Within GW (G₀W₀@PBE), Se4SnZr in P-3m1, #164 is found to have a computed direct gap Eg,dir of 1.451 eV. 14H-SiC in P3m1 (+1.5% biaxial strain in the (10-10) plane) was studied in MACE-MPA-0 (machine-learned potential), where its ΔE vs. the undeformed cell equals 7.394 meV per atom and its mean biaxial stress (tension positive) equals 7.330 GPa. Within DFT (PBE), AlBiLaO6Sc in R3, #146 (shear strain of +5.4% between the [11-20] and [1-100] directions) is found to have an average nearest-neighbour interatomic distance of 2.039 angstrom, a minimum first-shell coordination distance d_min of La of 2.304 angstrom and a maximum distance from La to its first-shell neighbors of 2.357 angstrom. ordered In0.5Ga0.25Al0.25Sb in P-4m2, #115 was studied in PBE+D3, where its atomic volume equals 32.7 A^3/atom. In the lab, CsMnI3 (P63/mmc) shows an ordered moment of 3.7 μB (powder, for Mn, neutron diffraction). CsMnI3 (cesium manganese iodide) in P63/mmc, #194 was studied in HSE06 hybrid DFT, where its computed direct gap Eg,dir equals 4.013 eV and its maximum local spin moment equals 4.517 Bohr magnetons. Within DFT (PBE), ordered Cd0.25Mg0.75S0.5Se0.5 in P3m1, #156 is found to have an electron effective mass m* of 0.20 m_e. Within rSCAN, GeHfO4 in Cmmm is found to have an electron effective mass m* of 0.34 m_e. Measurements on unstrained KNi2In9 (P6/mmm) find a volume of 23.64 Å³/atom (293 K, diffraction). Within PET-OMat-S (machine-learned potential), KNi2In9 in P6/mmm (-2% biaxial strain in the (11-20) plane) is found to have an atomic volume of 24.4 A^3/atom. Within PET-OMAD-S+D3(BJ) (machine-learned potential), ordered In0.2Ga0.8P in I-4m2, #119 is found to have an enthalpy of formation of -0.32 eV atom⁻¹. ordered As2S1.5Te1.5 in R3m, #160 was studied in PBE+D3(BJ), where its bulk modulus B0 equals 45 GPa. In the lab, ZrO2 (Fm-3m) shows a band gap of 5.8 eV (cubic fluorite, indirect). cubic zirconia in Fm-3m, #225 was studied in HSE06@PBE, where its computed E_gap equals 5.33 eV. Within GW (G₀W₀@PBE), ordered Sc0.5In0.25Al0.25N in P4/mmm, #123 is found to have a computed direct gap Eg,dir of 1.865 eV. Within r2SCAN meta-GGA, anti-La2O3-type Mg3Sb2 ((11-20) biaxial strain, ε∥ = +1%, ε⊥ = 0) is found to have a lowest q = 0 optical phonon frequency ν_opt (minus sign if imaginary) of 75.09 cm^-1. Within MACE-MPA-0 (machine-learned potential), NaLaTi2O6 (sodium lanthanum titanate) in Imm2, #44 is found to have an atomic volume of 11.8 A^3/atom. Within Stillinger-Weber (force field), ordered ZnS0.5Se0.5 in P3m1, #156 ((0001) biaxial strain, ε∥ = -3.6%, ε⊥ = 0) is found to have a ΔE vs. the undeformed cell of 39.61 meV per atom and a mean biaxial stress (tension positive) of -9.913 GPa. Within DFT (PBE), S5SbTa in I4mm, #107 is found to have a near-Fermi-level density of states (DOS, window half-width ≈ 0.2 eV) of 0.449 states/eV per atom.